DFT results

Cs2CrClBr5 in I4mm, +1.2% biaxial strain in the (001) plane
functional: r²SCAN
lattice constant a: 7.313 angstrom
lattice parameter c: 11.30 angstrom
density ρ: 4.136 g/cm^3
mean distance to the closest neighbouring atom: 2.724 angstrom
smallest first-neighbour distance of chromium: 2.328 angstrom
maximum distance from Cr to its first-shell neighbors: 2.530 angstrom

monoclinic Ti<sub>4</sub>CoNi<sub>3</sub>Si<sub>4</sub> in Pm, -1.5% uniaxial strain along [010]
functional: DFT-LDA
computed electronic band gap: 0.00 eV

hexagonal CsEuTe<sub>2</sub> in P6<sub>3</sub>/mmc, +2.4% uniaxial strain along [0001], other dimensions held
functional: v2-sregTM
DOS within ~0.2 eV of E<sub>F</sub>: 1.115 states/eV per atom
degree of spin polarisation around E<sub>F</sub>: 80.12 %
max. atomic spin moment m<sub>s</sub>: 6.286 μ_B

AuYO2 in C2/m, on the lattice of AuBiO2
functional: HSE
computed electronic band gap: 3.50 eV

monoclinic Cu<sub>2</sub>SnTe<sub>3</sub> in Cm, Imm2 order
functional: WC
DOS within ~0.4 eV of E<sub>F</sub>: 0.261 states/eV per atom

orthorhombic MnPt<sub>4</sub>Cd<sub>3</sub> in Pmmm
functional: r²SCAN
DOS within ~0.2 eV of E<sub>F</sub>: 0.243 states/eV per atom
degree of spin polarisation around E<sub>F</sub>: -6.72 %
max. atomic spin moment m<sub>s</sub>: 4.299 μ_B

rhombohedral Ca<sub>2</sub>Cu<sub>3</sub>Ga in R-3m
functional: SevenNet-l3i5 (machine-learned potential)
formation energy: -0.23 eV per atom

tetragonal RhCo<sub>3</sub>Ni<sub>2</sub>Ga<sub>6</sub> in I4/mmm, +3% biaxial strain in the (110) plane
functional: r²SCAN
computed electronic band gap: 0.00 eV

cubic Sc<sub>2</sub>RhCu in Fm-3m
functional: GGA-PBEsol
formation energy: -0.62 eV per atom

Ag2CuAl5 in Cmmm, -1.5% biaxial strain in the (010) plane
functional: GGA-PBEsol
DOS within ~0.2 eV of E<sub>F</sub>: 0.335 states/eV per atom
strain energy per atom: 5.028 meV per atom
average in-plane stress (σ<sub>xx</sub> + σ<sub>yy</sub>)/2 (tensile > 0): -3.463 GPa

monoclinic Zr<sub>3</sub>TiCo<sub>4</sub>Ge<sub>4</sub> in Pm, +2.4% uniaxial strain along [100], other dimensions held
functional: MACE-MPA-0 (machine-learned potential)
strain energy per atom: 6.602 meV per atom
tension-positive uniaxial stress: 5.655 GPa

monoclinic InGaSbAs in Pm
functional: GGA-PBEsol
volume per atom: 28.4 Å³/atom

LiO2Br in P42/ncm, on the lattice of LiO2Cl
functional: SevenNet-l3i5+D3(BJ) (machine-learned potential)
bulk modulus: 46 GPa

Pt4Cu5Al3 in P3m1, on the lattice of Ag4Cu5Al3
functional: HISS+SOC
computed electronic band gap: 0.00 eV

monoclinic Pt<sub>6</sub>TeSe<sub>7</sub> in Cm
functional: r²SCAN
remark: doubtful: it includes the strain energy of another functional's geometry
formation energy: -0.39 eV per atom

cubic VFe<sub>3</sub> in Pm-3n
functional: PBEsol+SOC
remark: doubtful
computed electronic band gap: 0.00 eV

trigonal VPt<sub>2</sub>SSe<sub>5</sub> in P3m1
functional: rev-vdW-DF2
volume per atom: 20.4 Å³/atom

trigonal Hf<sub>3</sub>Nb<sub>2</sub>Se<sub>9</sub>Te in P3m1
functional: HSE
remark: doubtful: it includes the strain energy of another functional's geometry
formation energy: -1.22 eV per atom

cubic AgBC<sub>4</sub>N<sub>4</sub> (silver tetracyanoborate) in P-43m, +1.6% biaxial strain in the (001) plane
functional: HSE06+BSE
lowest direct exciton binding energy: 1.855 eV
energy of the first bright exciton: 4.374 eV
onset of the high-absorption region (α ≥ 10/μm): 4.231 eV
reflectance at 589 nm: 6.078 %
589 nm refractive index: 1.654

cubic MoMnFeGa in P-43m
functional: MACE-MPA-0 (machine-learned potential)
lowest zone-centre optic mode frequency (negative when imaginary): 110.3 cm^-1

cubic VRhTe in F-43m
functional: SOGGA
elastic stiffness coefficient c<sub>12</sub>: 127.4 GPa
elastic stiffness coefficient c<sub>44</sub>: 31.67 GPa
max. atomic spin moment m<sub>s</sub>: 1.894 μ_B
Voigt-Reuss-Hill Poisson ratio ν<sub>VRH</sub>: 0.411
v<sub>L</sub> (polycrystal): 4.573 km s⁻¹
S-wave velocity of the polycrystalline material: 1.781 km s⁻¹

monoclinic Rh<sub>2</sub>NiSe<sub>6</sub> in C2/m
functional: PET-OMat-S (machine-learned potential)
remark: without LO-TO splitting
highest phonon wavenumber at q = 0 (without LO–TO splitting): 239 cm^-1

monoclinic RuO<sub>4</sub> (ruthenium tetroxide) in C2/c
functional: HSE06+D3(BJ)
computed smallest direct gap: 3.571 eV

tetragonal Hf<sub>2</sub>Ge in I4/mcm, +0.8% biaxial strain in the (110) plane
functional: WC
computed electronic band gap: 0.00 eV
lab value: unstrained Hf2Ge (I4/mcm): band gap = 0 eV (metallic, no gap)